With DFT (PBEsol), we obtain for monoclinic RbO2Cl (C2/c) a volume of 23.8 Å³ per atom.
Calculations on triclinic MnAl2S2Se2 (P1) with PET-OMat-S (machine-learned potential) yield a volume of 23.8 Å³ per atom.
Calculations on monoclinic NiFBr (P21/m) with r²SCAN+rVV10 yield a volume of 18.0 Å³ per atom.
With MS-PBEl, we obtain for cubic perovskite cesium magnesium chloride a volume of 27.6 Å³ per atom.
Calculations on monoclinic intermetallic CoPd3Ni8 (C2/m) with r2SCAN meta-GGA yield a volume of 11.8 Å³ per atom.
Calculations on tetragonal Al5P2AsN2 (I-4m2) (at 1.5 gigapascals) with r²SCAN+D4 yield a volume of 15.7 Å³ per atom.
With Hartree-Fock, we obtain for rhombohedral indium aluminum phosphide InAl4P5 (R3m) a volume of 22.3 Å³ per atom.
With PET-MAD-S 1.6 (machine-learned potential), we obtain for orthorhombic intermetallic Mo2RhCu (Pmmm) a volume of 14.0 Å³ per atom.
With r2SCAN meta-GGA, we obtain for tetragonal Ag4I3Br (I-42m) a volume of 34.2 Å³ per atom.
With DFT (PBEsol), we obtain for DyCu3Ga2 (P6/mmm) a volume of 15.5 Å³ per atom.
Calculations on trigonal zirconium tin platinum sulfide Zr2Sn2PtS10 (P-3m1) (at 1 gigapascals) with vdW-DF-cx yield a volume of 20.9 Å³ per atom.
With MACE-MPA-0 (machine-learned potential), we obtain for tetragonal Rb2AsCl5 (I4mm) a volume of 33.5 Å³ per atom.
With DFT-LDA, we obtain for rhombohedral Ga2NP (R3m) (biaxially strained by +1.5% in the (0001) plane) a volume of 15.6 Å³ per atom.
Calculations on monoclinic zirconium trisulfide (ZrS3) (P21/m) (uniaxial strain ε = +1.5% along [010]) with PET-OMat-S+D3(BJ) (machine-learned potential) yield a volume of 20.3 Å³ per atom.
With DFT-LDA, we obtain for monoclinic NaICl2 (C2/c) a volume of 26.3 Å³ per atom.
Calculations on cubic intermetallic Nb6PtGa (Pm-3) with OFR2 yield a volume of 16.9 Å³ per atom.
Calculations on orthorhombic SrCaCdAsSb (Cmc21) (uniaxial strain ε = -1% along [100]) with MS0 yield a volume of 29.6 Å³ per atom.
Calculations on rhombohedral Sn4TeSeS6 (R3m) with optPBE-vdW yield a volume of 26.2 Å³ per atom.
Calculations on Sn4SeTe3 (R-3m) with DFT (PBEsol) yield a volume of 29.8 Å³ per atom.
Calculations on orthorhombic alumina (Al2O3) (Pnnm) with PET-MAD-S 1.6 (machine-learned potential) yield a volume of 13.2 Å³ per atom. Experimentally, Al2O3 (R-3c) has a volume of 8.50 Å³/atom (diffraction).
With DFT-LDA, we obtain for Pb2ZrTiO6 (Cm) (-3% biaxial strain in the (010) plane) a volume of 12.7 Å³ per atom.
Calculations on tetragonal intermetallic Hf2AuCu (P4/mmm) with PET-OMAD-S (machine-learned potential) yield a volume of 17.6 Å³ per atom.
Calculations on monoclinic CaPbTeBr2 (P2/m) with r²SCAN+rVV10 yield a volume of 33.7 Å³ per atom.
With r²SCAN-L, we obtain for orthorhombic carbon dioxide (CO2) (Ibam) a volume of 7.9 Å³ per atom. In the lab, CO2 (Pa-3) shows a volume of 14.82 Å³/atom (150 K, diffraction).
Calculations on BaSi2 (P4332) (-1% biaxial strain in the (111) plane) with MACE-MPA-0 (machine-learned potential) yield a volume of 25.0 Å³ per atom. Experimentally, unstrained BaSi2 (P-3m1) has a volume of 25.20 Å³/atom (diffraction).
With r²SCAN+D3(BJ), we obtain for tetragonal ruthenium tetroxide (RuO4) (I-42m) (at 3 gigapascals) a volume of 13.1 Å³ per atom.
With HSE12, we obtain for cubic intermetallic Mn2FeIn (F-43m) (remark: not the ground state; doubtful) a volume of 17.6 Å³ per atom.
With SevenNet-0 (machine-learned potential), we obtain for CdB2GeO6 (R-3) a volume of 10.1 Å³ per atom.
Calculations on LiO8 (Cm) (at 6 GPa) with rev-vdW-DF2 yield a volume of 9.3 Å³ per atom.
Calculations on tetragonal cesium chloride CsCl2 (I4/mmm) with rev-vdW-DF2 yield a volume of 38.3 Å³ per atom.
With DFT-LDA, we obtain for trigonal intermetallic Ni3Al2Sn (P-3m1) a volume of 12.6 Å³ per atom.
Calculations on Nb2Mo2V3CrC4 (I4mm) with SevenNet-0 (machine-learned potential) yield a volume of 11.6 Å³ per atom.